Compound  Symmetry  System  Functional  Volume per atom [Å3/atom]  experiment
CaTiSnO₅  C2/c, No. 15  -  rigid-ion Morse (force field)  13  -
CuIn2  P4/nmm  -  PBEsol  20  -
Mg₂BeHgZn₂S₆  C2, No. 5  -  r²SCAN  20  -
Zr₄AuInN₂  P-6m2, No. 187  -  r2SCAN+SOC  17  -
V₈Rh  I4/mmm, No. 139  -  PBEsol  13  -
PbO₂  C2/m, No. 12  -  SevenNet-l3i5 (machine-learned potential)  15  PbO2 (P42/mnm): volume 13.88 Å³/atom (diffraction)
Au4Sn  I-42m  -  PET-OMat-S (machine-learned potential)  23  -
ScMnAu₄  P4/mmm, No. 123  -  PBEsol  17  -
Mg₂PdAg  P4/mmm, No. 123  -  r²SCAN  17  -
GeSb₂Se₄  R-3m, No. 166  at 1 GPa  rVV10  26  -
Zn₃MoO₆  R-3, No. 148  -  PBEsol  11  -
YScPd₂Ga₂  P-3m1, No. 164  -  PET-OMAD-S (machine-learned potential)  18  -
LiMgPtAs  F-43m, No. 216  -  HSE06  15  -
Sc2SnS4  C2/m  -  HSE06  24  -
B1 MgSe  -  -  vdW-DF3-opt1  20  -
Ta₆O  C2/m, No. 12  -  HSE12s+SOC  16  -
CsKScBiTe₄  P2/m, No. 10  -  PBEsol  36  -
Li₂Ni₄AsP₃  Amm2, No. 38  -  r²SCAN  13  -
BaSrZn₂SiGa  P3m1, No. 156  -  HSE06  27  -
BaNa₂La  P4/mmm, No. 123  -  PBEsol  40  -
ZnTe  P63/mmc  -  LDA  22  ZnTe (F-43m): volume 28.08 Å³/atom (diffraction)
K₃WO₃F₃  R3, No. 146  -  PBEsol  17  -
LaRu₂Si₂N  I4/mmm, No. 139  -  HSE12s  16  -
NbWIrCu  Pmm2, No. 25  -  PBEsol  15  -
eta-Ti₃N₂  -  -  HSE06  11  -
LaCuSn  P6₃mc, No. 186  -  PBEsol  24  -
YNi₃Mn₂  P6/mmm, No. 191  -  MACE-MPA-0 (machine-learned potential)  15  -
SnGe  P-6m2, No. 187  -3% [0001] uniaxial strain  PET-OMat-S (machine-learned potential)  29  -
SrAgSCl  P4/nmm, No. 129  +1.2% [001] uniaxial strain  PET-MAD-S 1.6 (machine-learned potential)  23  -
Sc₃Ir₂In₃  P-62m, No. 189  -  MS2  20  -
Ti₂InB₂  Cmmm, No. 65  -  HSE06  13  -
Mn₃B₄  Immm, No. 71  -  PBEsol  8  volume 8.24 Å³/atom (diffraction)